DFT results

Q: What does DFT (PBEsol) give for a nanosheet of NbO₂?
A: The mean NN distance is 2.064 Å, the vertical distance between the top and bottom atoms is 2.340 Å, the a-axis length is 2.946 Å and the mean O-site bond distance (CN = 3) is 2.064 Å.

Task: estimate the DFT-LDA result for Ti2NbTaSi8 (space group Pmm2).
Answer: average DOS within approximately ±0.4 eV of the Fermi level 0.385 states/eV per atom

Task: estimate the SCAN result for cubic Na₃SbS₄.
Answer: theoretical minimum direct band gap 2.183 eV

Task: estimate the DFT-LDA result for TiHfO₄ (space group Cmmm) ((001) biaxial strain, ε = -0.8%).
Answer: V/N 11.0 A^3/atom

Task: estimate the r2SCAN meta-GGA result for RuCu₂Al₆ (space group I4/mmm) ((001) biaxial strain, ε = +3%).
Answer: average DOS within approximately ±0.2 eV of the Fermi level 0.419 states/eV per atom

Task: estimate the r2SCAN meta-GGA result for Y2Sc3InN6 (space group C2/m).
Answer: B_0 189 GPa

Experiment gives LiAg (Pm-3m) a volume of 15.90 Å³/atom (diffraction).
Q: What does PET-MAD-S 1.6 (machine-learned potential) give for LiAg (space group R3̄m)?
A: The V/N is 16.0 A^3/atom.

Q: What does PET-OMat-S (machine-learned potential) give for SnGeN₂ (space group R3m)?
A: The elastic stiffness coefficient c11 is 204.0 GPa, the elastic stiffness coefficient c12 is 63.49 GPa, the elastic stiffness coefficient c13 is -0.82 GPa, the elastic stiffness coefficient c33 is -1.63 GPa and the elastic stiffness coefficient c44 is -0.15 GPa.

Q: What does DFT (PBE) give for KScTi₂O₆ (space group Fm3̄m)?
A: The V/N is 11.6 A^3/atom.

Task: estimate the DFT (PBE) result for GeSiO₄ (space group F4̄3m) (in the unit cell of ZrSiO₄) (remark: without LO-TO splitting).
Answer: top zone-centre optical mode 786 cm-1

Task: estimate the PBE+D3 result for LiAsF₆ (space group R3̄).
Answer: V/N 12.0 A^3/atom

In experiments on unstrained Mn3Ga (I4/mmm), the ordered moment is 2 μB (powder, for Mn, neutron diffraction).
Task: estimate the DFT (PBE) result for D022 Mn3Ga (space group I4/mmm) (+3% uniaxial strain along [100], other dimensions held).
Answer: average DOS within approximately ±0.2 eV of the Fermi level 0.718 states/eV per atom, ⟨v_F⟩ 3.079 10⁵ m/s, spin polarization ratio near the Fermi energy -52.29 % and maximum site-projected spin moment 3.307 μB